Calculated properties

crystal & symmetry & case & theory & remark & result & expt. \\
\hline
intermetallic Y$_{3}$Ga$_{2}$Sn$_{2}$ & C2/m & - & DFT-HSE06 & - & volume per atom 24.7 Å3/atom & - \\
rubidium ytterbium oxide RbYbO$_{2}$ & R-3m & point defect F$_\text{O}$, 1 out of 14 & DFT-r2SCAN & - & unit-cell parameter a 3.445 Å; c 19.41 Å; ⟨d⟩ from the doped site to its 3 NNs 2.483 Å; volume change per atom 1.049 % & - \\
intermetallic Y$_{3}$Ir (100) surface & Pnma & film 7.2 angstroms in thickness & r2SCAN+SOC & - & calculated energy gap 0.00 eV & bulk Y3Ir (Pnma): band gap = 0 eV (metallic, no gap) \\
calcium ruthenium phosphide CaRu$_{6}$P$_{4}$ & P-6m2 & neutral point defect V$_\text{Ru}$ (4-fold site), 33-site supercell & DFT-PBEsol & doubtful: the average over energy may be far from the value at the Fermi level itself, and can even change the other way & near-Fermi-level density of states (DOS, window half-width ≈ 0.4 eV) 0.571 states/eV per atom & - \\